DFT results

| crystal | space group | case | observed | method | remark | result |
|---|---|---|---|---|---|---|
| GaAl2P3 | #71 | - | - | GGA-PBEsol | - | ΔEf -0.3 eV atom⁻¹ |
| NaCl-type calcium selenide | - | uniaxial strain ∥ [111]: +1.5% | unstrained CaSe (Fm-3m): band gap 3.85 eV | mBJ | - | calculated bandgap 2.9 eV |
| Ti2TaSn | #123 | - | - | GGA-PBEsol | - | Debye temperature derived from elastic moduli 337.3 K |
| SnSiO4 | #173 | - | - | r²SCAN | doubtful: the cell and its end members may not have kept one structure | enthalpy of mixing ΔH_mix from the P6322 end members SiO2 and SnO2 7.058 meV/atom |
| SrB2C2 | #140 | - | - | HSE | - | calculated bandgap 0.9 eV |
| kesterite Cu2ZnSnSe4 | I-4 | -1% uniaxial strain along [001] | unstrained Cu2ZnSnSe4 (I-42m): volume 22.93 Å³/atom (diffraction) | GGA-PBEsol | - | mean atomic volume 23 A^3/atom |
| AgLiCu2Br4 | #23 | lattice fixed to that of KLiCu2Br4 | - | HSE | - | calculated bandgap 2.0 eV |
| Hf3Au | #223 | - | - | r²SCAN | - | mean atomic volume 20 A^3/atom |
| Fe6SnSi | #123 | - | - | PBEsol+SOC | - | DOS near EF (about ±0.2 eV) 0.784 states/eV per atom; maximum site-projected spin moment 2.608 μ_B; largest orbital moment magnitude on any atom 0.062 μ_B |
| SnHgS2 | #164 | - | - | GGA-PBEsol | - | Voigt–Reuss–Hill shear modulus 13.79 GPa; modulus of elasticity (Hill average) 34.61 GPa; elastic constant C11 84.44 GPa; elastic constant C12 23.61 GPa; elastic constant C13 7.57 GPa; elastic constant C33 20.22 GPa |
| ScNi4Cu | #216 | external pressure of 6 GPa | - | r²SCAN | - | DOS near EF (about ±0.2 eV) 0.970 states/eV per atom |
| Sr2CaSb2 | #36 | - | - | GGA-PBEsol | doubtful | mean high-frequency relative permittivity 9.152; orientation-averaged phonon thermal conductivity at 300 K 0.774 W/m·K; mean κ_lat of the monoisotopic crystal at T = 300 K 0.776 W/m·K; long-wavelength refractive index n∞ averaged over polarisation directions 3.025 |